First-principles data

## Mo6PtAg (Pm-3)
PET-OMAD-S (machine-learned potential) results
G_VRH: 90.87 GPa
polycrystalline Young's modulus (Hill): 243.6 GPa
elastic stiffness c11: 449.0 GPa
elastic stiffness c12: 156.3 GPa
elastic stiffness c44: 65.40 GPa
Poisson's ratio (Hill): 0.340

## RbScZnBr6 (P312)
GGA-PBEsol results
cell volume per atom: 34 Å³/atom

## Bi4Sb2S3 (P-3m1), (0001) in-plane biaxial strain of +0.75%
HSE06+D3 results
calculated direct band gap: 0.944 eV
E_strained − E_unstrained: 1.041 meV atom⁻¹
⟨σ∥⟩ (tension positive): 0.774 GPa

## BiOF (P3m1)
HSE06+D3 results
frequency of the lowest Γ-point optical mode (negative values denote imaginary frequencies): 95.01 cm-1

## sodium lanthanum telluride NaLaTe2 (R-3m)
PET-MAD-S 1.6 (machine-learned potential) results
elastic stiffness c44: 15.44 GPa
Poisson's ratio (Hill): 0.247
polycrystalline longitudinal sound velocity: 3.167 km/s
isotropic aggregate VS: 1.835 km/s
θD^el: 186.2 K

## In4NPSbAs (I-4)
SG4 results
cell volume per atom: 25 Å³/atom

## PtAlGe (F-43m)
r²SCAN results
frequency of the lowest Γ-point optical mode (negative values denote imaginary frequencies): 167.8 cm-1

## copper niobium oxide CuNbO3 (C2/m), (001) in-plane biaxial strain of -2%
r²SCANh results
calculated energy gap: 2.1 eV
measured: unstrained CuNbO3 (C2/m): band gap = 2.0 eV

## HfTaAl2 intermetallic (P4/mmm)
r²SCAN results
remark: doubtful
avg. Fermi velocity vF: 5.617 10⁵ m/s

## thallium scandium fluoride TlScF6 (R-3), at a pressure of 15 GPa
HISS results
remark: without LO-TO splitting
ω_max(Γ): 640 cm-1

## NbIr5 intermetallic (Cmmm)
HSE12s results
calculated energy gap: 0.0 eV

## Ru2W3CN4 (P3m1)
r²SCAN results
formation energy per atom: 0.1 eV per atom

## ordered Mg0.5Hg0.5S (Pmn21)
r²SCAN results
conduction-band effective mass: 0.24 mₑ

## indium gallium antimonide InGa5Sb6 (P3m1)
revPBE0 results
calculated direct band gap: 1.028 eV

## GaAlP2 (P-4m2), +1% biaxial strain in the (001) plane
GGA-PBEsol results
cell volume per atom: 20 Å³/atom

## Si2Al (P4/mmm)
rev-vdW-DF2 results
cell volume per atom: 16 Å³/atom